Simulation summary

Ba$_2$Cu$_3$Se$_2$O$_2$(100) [I4/mmm], 8.0 Å thin film; HSE (remark: doubtful); work function 4.65 eV
Sc$_2$WBiO$_8$(010) [Cmmm], 6.9 Å thin film; r2SCAN+rVV10; work function 6.12 eV
PtCu$_3$(100) [I4/mmm], 7.4 Å thin film; GAM; work function 4.59 eV
Hf$_2$TaS$_3$Te$_3$ [Cm], ultrathin sheet, 2 monolayers; rVV10 (remark: doubtful); work function 4.76 eV
TiTe$_2$ (titanium ditelluride) [P6$_3$mc], ultrathin sheet, 4 monolayers; HSE12s+SOC (remark: doubtful: the result may have an error that comes from the set-up or the analysis); work function 4.76 eV [experiment: TiTe2 (1T-CdI2 type, P-3m1): work function = 5.5 eV ((001) face, very-low-energy electron diffraction)]
Mg3AgCu2 [P4/mmm], (110) surface, 4.4 Å film; r²SCAN; work function 3.73 eV
ordered Hf$_{1.5}$Zr$_{0.5}$Co(110) [Pmc2$_1$], 3.8 Å thin film; GGA-PBEsol; work function 3.32 eV
UCu2Ge2 [I4/mmm], (100) surface, 7.9 Å film; optB86b-vdW (remark: doubtful); work function 4.24 eV
InBi (indium bismuthide) [P$\bar{6}$m2], (11$\bar{2}$0) face, 15.4 Å thin film; GGA-PBEsol; work function 3.86 eV
TaMo2Si6 [C2/m], (100) surface, 17.8 Å film; r2SCAN+rVV10; work function 4.96 eV
VNiGe(010) [Pnma], 5.4 Å thin film; r²SCAN; work function 4.49 eV
Ca$_3$Pd$_2$Au(110) [P4/mmm], 4.9 Å thin film; GGA-PBEsol; work function 2.70 eV